YSc2Cu2Ga2 (R-3m) was studied in DFT (r2SCAN), where its spectral extent of optical hyperbolicity equals 0.00 eV and its mean imaginary part of the interband dielectric function from 800 to 2500 nm equals 32.
SrTi4O8 (C2/m) was studied in r2SCAN+U, where its mean Sr Bader volume equals 19.5 Å^3, its mean Ti Bader volume equals 7.5 Å^3 and its mean O Bader volume equals 15.4 Å^3.
Within DFT (r2SCAN), anti-ThCr2Si2-type Er2BiO2 (I4/mmm) is found to have a ⟨q_Bader⟩(Er) of 2.03 e, a ⟨q_Bader⟩(Bi) of -1.23 e and a ⟨q_Bader⟩(O) of -1.41 e.
MgCo6AsP3 (Amm2, No. 38) was studied in DFT (r2SCAN), where its theoretical bandgap energy equals 0.00 eV.
FeRu4Ga3 (P4/mmm, No. 123) was studied in DFT (r2SCAN), where its nearest-neighbour Fe–Ru distance equals 2.57 Å and its nearest-neighbour Ru–Ga distance equals 2.58 Å.
GaF2 (C2/c, No. 15) was studied in DFT (r2SCAN), where its mean Ga Bader volume equals 13.7 Å^3 and its mean F Bader volume equals 13.2 Å^3.
Ti2FeCo3 (R-3m, No. 166) was studied in DFT (r2SCAN), where its wavelength at the reflectance minimum equals 520 nm and its dip reflectivity R_dip equals 54 %.
LaPt6B2 (P6/mmm, No. 191) was studied in DFT (r2SCAN), where its interband ε_2 at 3 eV equals 12 and its interband ε_2 at 5 eV equals 8.8.
Sr2TaO3N (Cmcm, No. 63) was studied in DFT (r2SCAN), where its electron DOS effective mass equals 1.2 m_0, its effective DOS N_c (T = 300 K) equals 3.2e+19 cm⁻³, its CB1–CB2 separation equals 1.11 eV, its effective mass of holes equals 0.53 m_0, its hole DOS mass m_dh equals 1.8 m_0 and its effective DOS N_v (T = 300 K) equals 6.2e+19 cm⁻³.
Within r2SCAN+rVV10, AuCl5 (Cmcm) is found to have an a-axis hole effective mass of 1.2 m_0 and a hole effective mass along [010] of 1.8 m_0.
AgCrIO6 (P-31c, No. 163) was studied in DFT (r2SCAN), where its magnetization M equals 0.22 Bohr magnetons per atom.
Within DFT (r2SCAN), Zn2InTaN4 (Pmn21, No. 31) is found to have a modulus of rigidity (G) of 61.6 GPa, a Young's modulus of 164 GPa, a negative ratio of transverse to axial strain of 0.33, a mass per unit volume of 7.56 g/cc, a bulk modulus B of 157 GPa and a universal anisotropy index A^U of 0.05.
Within DFT (r2SCAN), Fe5Al2 (R-3m, No. 166) is found to have an electric field gradient V_zz at Al of 0.58 ×10²¹ V/m², a η_Q(Al) of 0.00, a magnitude of e²qQ/h at the Al site of 2.07 MHz and a frequency of the uppermost Al NQR line of 0.620 MHz.
Within r2SCAN shifted to the HSE06 gap + SOC, Ba2PbB6O12 (R-3c, No. 167) is found to have an index of refraction at 589 nm for light polarized perpendicular to the c-axis of 1.77 and an index of refraction for c-polarized light (589 nm) of 1.70.
ZrPdAg (P63/mmc, No. 194) was studied in DFT (r2SCAN), where its wavelength at the reflectance minimum equals 480 nm and its dip reflectivity R_dip equals 34 %.
V4NiAuC2 (P-6m2, No. 187) was studied in DFT (r2SCAN), where its on-site magnetic moment m_Ni equals 0.23 μB.
Ga2(TeO3)3·3H2O (R3c, No. 161) was studied in DFT (r2SCAN), where its volume per atom equals 11.1 Å³ per atom. In the lab, Ga2(TeO3)3·3H2O (R3c) shows a volume of 11.62 Å³/atom (295 K, diffraction).
Within r2SCAN+rVV10, chalcopyrite ZnSnAs2 (I-42d) is found to have an electric field gradient V_zz at As of -16.1 ×10²¹ V/m², a η_Q(As) of 0.60, a magnitude of e²qQ/h at the As site of 121 MHz and a frequency of the uppermost As NQR line of 64.1 MHz.
Y6WO12 (R-3, No. 148) was studied in DFT (r2SCAN), where its ⟨q_Bader⟩(Y) equals 2.24 e, its ⟨q_Bader⟩(W) equals 3.17 e and its ⟨q_Bader⟩(O) equals -1.38 e.
Within r2SCAN+U+rVV10, Cr2VI6 (C2/m, No. 12) is found to have a ΔH_f of -0.62 eV/atom.
Y2PdCu3Al4 (P-4m2, No. 115) was studied in DFT (r2SCAN), where its D(E_F) equals 0.47 per eV per atom.
Tl3Dy3PaS8 (R-3m, No. 166) was studied in r2SCAN+rVV10, where its magnetic moment at the protactinium sites with 4f moments omitted equals 0.89 μB.
Within DFT (r2SCAN), AgBiVO5 (P-1, No. 2) is found to have an elastic stiffness constant C11 of 79.9 GPa, an elastic stiffness constant C12 of 46.2 GPa, an elastic stiffness constant C13 of 44.9 GPa, an elastic stiffness constant C22 of 120 GPa, an elastic stiffness constant C23 of 32.3 GPa and an elastic stiffness constant C33 of 94.2 GPa.
Within DFT (r2SCAN), ThPaNi2As2 (P-3m1, No. 164) is found to have an unscreened Drude plasma frequency ħω_p of 2.45 eV, a smallest eigenvalue of the unscreened plasma frequency tensor of 1.80 eV, an energy of the lowest plasmon mode of 15.65 eV, a solar absorptance of an opaque sample of 51 %, a luminous transmittance T_lum for a 10 nm thin film of 23 % and a spectral extent of optical hyperbolicity of 0.00 eV.